First-principles data

molybdenum diiodide in Cmce by r2SCAN0 => volume 38 Å³/atom [expt.: volume = 34.64 Å³/atom (diffraction)]
phosphoric acid in P21/c by r²SCAN => formation energy -1.6 eV/atom [expt.: formation enthalpy = -1281 kJ/mol (298 K)]
C15 HfV2 by PET-OMATPES (a learned potential that was trained on r2SCAN), at its own relaxed structure and not DFT's (remark: in space group I4_1/amd) => volume 17 Å³/atom [expt.: volume = 16.97 Å³/atom (diffraction)]
lanthanum nickel carbide in Amm2 by r2SCANh => volume 14 Å³/atom